{"compound": "CoAl2", "space_group": "I4/mmm", "method": "EAM (force field)", "remark": "doubtful: it relaxed to a cell whose proportions differ from the given one's by over 8%", "average volume per atom [Å^3/atom]": 15}
{"compound": "Mg2H2O3", "space_group": "P-3m1", "system": "sheet, 1 layer", "method": "optB88-vdW", "computed Eg (direct) [eV]": 3.347}
{"compound": "AlIn2Ga5As8", "space_group": "Cm, #8", "method": "MACE-MPA-0 (machine-learned potential)", "formation enthalpy [eV atom⁻¹]": -0.3}
{"compound": "1T'-tantalum ditelluride", "method": "r²SCAN+D3(BJ)", "a [Å]": 14.80, "b [Å]": 3.662, "length of lattice vector c [Å]": 9.443, "density ρ [g cm⁻³]": 9.104, "average nearest-neighbor distance ⟨dNN⟩ [Å]": 2.736, "angle β between the conventional lattice vectors a and c [°]": 111.2, "experimental value": "a = 14.76, b = 3.63, c = 9.32 Å (X-ray diffraction at room temperature, on the paper's own axes), density = 9.4 g/cm³ (monoclinic, 298 K)"}
{"compound": "VAlO3(0001) surface", "space_group": "R-3, #148", "system": "4.5-Å-thick slab", "method": "PBEsol", "density of states within about 0.2 eV of the Fermi energy [states/eV per atom]": 0.934, "DOS spin polarization near EF [%]": 100, "maximum site-projected spin moment [Bohr magnetons]": 1.247}
{"compound": "Co2Cu2Al(110) surface", "space_group": "Imm2, #44", "system": "4.1-Å-thick slab", "method": "rVV10", "vacuum work function [eV]": 4.9}
{"compound": "TiSi3O8", "space_group": "P2/m", "system": "neutral Ti vacancy, 48-atom cell, from the pure elements", "method": "r2SCAN", "remark": "doubtful: it includes the strain energy of another functional's geometry", "formation energy [eV]": 14.5}
{"compound": "NbVN2", "space_group": "P3m1, #156", "method": "PBEsol", "a [Å]": 3.070, "length of lattice vector c [Å]": 5.687, "density ρ [g cm⁻³]": 6.147, "average nearest-neighbor distance ⟨dNN⟩ [Å]": 1.893, "closest atom–atom distance [Å]": 1.825}
{"compound": "Ge3Si2C", "space_group": "Cm, #8", "method": "PBEsol", "density of states within about 0.4 eV of the Fermi energy [states/eV per atom]": 0.117}
{"compound": "PbSn4Se5", "space_group": "I4/mmm", "method": "PBE", "Hill shear modulus [GPa]": 28.14, "Hill-averaged Young's modulus [GPa]": 70.64, "elastic stiffness constant C11 [GPa]": 84.22, "elastic stiffness constant C12 [GPa]": 48.44, "elastic stiffness constant C13 [GPa]": 11.56, "elastic stiffness constant C33 [GPa]": 121.1}
{"compound": "W3Re", "space_group": "R-3m, #166", "method": "PET-OMat-S (machine-learned potential)", "average volume per atom [Å^3/atom]": 16}
{"compound": "ZrNiAl", "space_group": "P-62m", "system": "(10-10) surface, 17.9 Å film", "method": "PBE", "vacuum work function [eV]": 3.7}